formula & symmetry & case & functional & remark & result & lab value \\
\hline
Mg2SnSiN4 & I-4 & neutral Vac_Mg (site 2 of 2), 32 atoms per supercell & SCAN & - & net spin magnetic moment per cell 2 Bohr magnetons; maximum atom-resolved spin moment 0.357 Bohr magnetons & - \\
ordered Zr0.25Ti0.75N & Pm-3m & neutral Vac_Zr, 32-atom simulation cell, with respect to the elemental phases & MACE-MPA-0 (machine-learned potential) & - & E_form 3.44 eV & - \\
3R-NbS2 & R3m & sheet, 2 layers thick & rev-vdW-DF2 & - & D(E) averaged from about 0.2 eV below to about 0.2 eV above E_F 0.916 states/eV per atom & - \\
SnSi2Ge3N8 & Pm & - & PBEsol & - & bulk modulus B 144 GPa & - \\
TaSiC2 & P63mc & Sb substituting for Ta, 25% Sb & PBEsol & - & a-axis length 3.230 Å; c 11.74 Å; doped-site bond distance d_avg, averaged over the 4 nearest neighbours 2.424 Å; lattice volume change on a per-atom basis 8.748 % & - \\
2H-SnS2 & - & sheet, 1 layer thick & PBEsol+D3 & - & ionisation energy 6.69 eV & SnS2 (P-3m1): ionisation energy 6.54 eV \\
Ca & - & (110) film, about 14 Å thick & AM05 & - & D(E) averaged from about 0.2 eV below to about 0.2 eV above E_F 1.375 states/eV per atom & - \\
LaYTaNbO8 & C2 & - & PBEsol & - & hole effective mass m_h* harmonically averaged over directions 1.957 m_0; E_mix (ref. LaYNb2O8 and LaYTa2O8, both C2) 0.007 meV per atom & - \\
Sn4Pt4S8Te3Se5 & Cm & - & PBE+D3(BJ) & - & average distance between Se and its 3 nearest neighbours 2.581 Å; average distance between Te and its 3 nearest neighbours 2.791 Å & - \\
GaInAsSb & P3m1 & (11-20) facet, slab thickness = 6.6 Å & MS2 & - & ionisation energy 5.18 eV & - \\
K3NbO8 & I-42m & - & r2SCAN & - & a-axis length 6.816 Å; c 7.744 Å & a = 6.79, c = 7.88 Å (K3CrO8 type) \\
Pb2SeTe & R-3m & neutral Te interstitial, 28-atom cell, from the pure elements & PBEsol & doubtful & E_form 2.03 eV & - \\
InAl3Sb2As2 & C2 & - & PBEsol & - & a-axis length 13.33 Å; length of lattice vector b 6.014 Å; c 6.020 Å & - \\
ordered Mo0.5W0.5S2 & P-6m2 & Sb_Mo, substituted fraction x = 1/4 & PET-OMat-S+D3(BJ) (machine-learned potential) & - & substitution energy 5.36 eV & - \\
In2Al2N3P & Cm & neutral Al-on-P antisite, 32-atom cell & PBEsol & - & mean radial displacement of the defect's first coordination shell (positive outward) 0.105 Å; displacement d_max of the most displaced host atom 0.244 Å & - \\
IrCo2 & P-3m1 & neutral Co-on-Ir antisite, 27-atom cell, Ir-rich & PBEsol & not the ground state & E_form -0.32 eV & - \\
Ga3PAsSb & P3m1 & (11-20) facet, slab thickness = 8.1 Å & SevenNet-0 (machine-learned potential) & - & surface formation energy 0.46 J/m² & - \\
In3PAs2 & Imm2 & - & PBE & doubtful & θ_D from elastic constants 242.8 K & - \\
TiMoN2 & P-3m1 & - & PET-OMAD-S (machine-learned potential) & without LO-TO splitting & maximum zone-center phonon frequency (no LO-TO splitting) 587 cm^-1 & - \\
ordered Sc0.25Al0.75N & Cm & Hf_Sc (site 2 of 2), substituted fraction x = 1/4 & WC & - & net spin magnetic moment per cell 0.938 Bohr magnetons; maximum atom-resolved spin moment 0.262 Bohr magnetons & - \\
ordered MoS0.5Se1.5 & P3m1 & neutral S_Se (site 1 of 3), 24-atom simulation cell, with respect to the elemental phases & LDA & doubtful: it includes the strain energy of another functional's geometry & E_form -0.73 eV & - \\
BeZn2SSe2 & P3m1 & (11-20) facet, slab thickness = 9.5 Å & HSE06 & - & calculated VBM–CBM gap 3.32 eV & - \\
HfSnSi2O8 & I-4m2 & - & PBE & - & average volume per atom 11.0 Å^3/atom & - \\
Ni3Fe & I4/mmm & neutral Vac_Ni (site 2 of 2), 32 atoms per supercell & PBE & - & mean radial displacement of the defect's first coordination shell (positive outward) -0.027 Å; displacement d_max of the most displaced host atom 0.045 Å & - \\
2H-MoTe2 & - & - & GLLB-SC & - & calculated VBM–CBM gap 1.15 eV & band gap 0.85 eV (ionic gate spectroscopy) \\
hexagonal-diamond Ge & P63/mmc & In substituting for Ge, 1 in 36 & PBEsol & - & substitution energy 0.60 eV & - \\
TaC & - & (110) film, thickness ~8 Å, Nb replacing the outermost Ta atoms & r2SCAN & - & vacuum work function 3.71 eV & - \\
ilmenite-type LiNbO3 & - & Mg_Li, substituted fraction x = 1/8 & PBEsol & - & substitution energy 0.07 eV & - \\
ZrOs & Pm-3m & (110) surface, 13.9 Å film & WC & - & D(E) averaged from about 0.2 eV below to about 0.2 eV above E_F 0.612 states/eV per atom & - \\
rock salt CsCl & - & (110) facet, slab thickness = 17.5 Å & HSE06+D3(BJ) & - & electron affinity χ 1.08 eV & - \\
GaBAsSb & R3m & (11-20) facet, slab thickness = 5.8 Å & PBEsol & - & average nearest-neighbor distance ⟨d_NN⟩ 2.195 Å; slab thickness between the outermost nuclei 4.472 Å; shortest nearest-neighbor distance 2.014 Å & - \\
Cs2SnBr3I3 & Fmm2 & Te_Br (site 2 of 2), substituted fraction x = 1/12 & PBE & - & a-axis length 11.48 Å; length of lattice vector b 12.06 Å; c 11.62 Å; average nearest-neighbor distance at the doped site 2.825 Å; lattice volume change on a per-atom basis 0.444 % & - \\